DFT results

- F6 Na1 Ru1 Tl1 [F-43m]: r2SCAN E_f -2.2 eV atom⁻¹
- Ge3Bi2Te6 [R3m], at 0.5 GPa: v2-sregTM (remark: doubtful: the average over energy may be far from the value at the Fermi level itself, and can even change the other way) DOS near EF (about ±0.4 eV) 0.253 states/eV per atom
- Br2 I1 Li1 [R-3m]: PBEsol effective mass of electrons 0.33 mₑ
- Au1 K1 P1 Se3 [C2/m], uniaxial strain ε = -1.2% along [100]: HSE06 theoretical minimum direct band gap 2.109 eV, strain energy 0.120 meV per atom, longitudinal stress in uniaxial tension (+) or compression (−) -0.199 GPa [experiment: unstrained Au1 K1 P1 Se3 (C2/m): band gap = 1.93 eV (powder, 295 K, diffuse reflectance absorption edge)]
- InTe2 [P-3m1]: HSE06 DOS near EF (about ±0.2 eV) 0.498 states/eV per atom, avg. Fermi velocity vF 8.265 10⁵ m/s
- Pt3 S8 Sn1 [C2/m], -2.4% equibiaxial strain in (100): rev-vdW-DF2 atomic volume 19 A^3/atom
- Mn1 N2 Se2 [P-3m1]: r²SCAN+rVV10+SOC net spin moment 0.6 Bohr magnetons per atom
- Se2 Si1 [P-3m1]: rev-vdW-DF2 (remark: doubtful: two programs disagree under rev-vdW-DF2) theoretical bandgap 0.3 eV [experiment: Se2 Si1 (phase not stated): band gap = 2.4 eV]
- ordered Ga0.5Al0.5Te0.375Se0.125S0.5 [P3m1], uniaxial strain ε = -1.5% along [11-20]: HSE06+D3 (remark: doubtful) hole eff. mass (directional harmonic avg.) 0.283 mₑ
- ordered Ba0.25Sr0.25Ca0.5ZnSn [C2/m]: LDA (remark: doubtful: it relaxed to a cell whose proportions differ from the given one's by over 8%) atomic volume 25 A^3/atom
- ordered Mg2Cd0.5Hg0.5BeSe4 [Pm]: HSE06 theoretical bandgap 2.1 eV
- H1 Na1 Se1 [Ama2]: rev-vdW-DF2 polycrystalline P-wave velocity 2.466 km s⁻¹, S-wave velocity of the polycrystalline material 1.277 km s⁻¹, elastic Debye temperature θD 150.6 K
- C2H6Cl2SO [P21], at 6 GPa: r²SCAN+D3(BJ) a-axis lattice constant 5.181 Å, lattice constant b 6.395 Å, cell length c 7.323 Å, crystal density 2.097 g/cm^3, mean nearest-neighbour distance 1.333 Å, d_min(H–first shell) 1.079 Å
- Te6 Ti1 V1 Zr1 [Cm], -0.8% equibiaxial strain in (001): PBEsol+DMFT largest persistent d-electron local moment in the paramagnet 1.779 μB, largest instantaneous d-electron local moment 2.416 μB, quasiparticle mass enhancement 1/Z 2.483
- C10H24Cu2N4O8 [P-1], at 0.5 GPa: HISS (remark: not the ground state) net spin moment 0.0 Bohr magnetons per atom
- Ca2 Cu1 O4 Sr1 [Cmmm], lattice fixed to that of Ca2CdCuO4: PBEsol+DMFT largest persistent d-electron local moment in the paramagnet 0.157 μB, largest instantaneous d-electron local moment 0.754 μB, quasiparticle mass enhancement 1/Z 1.501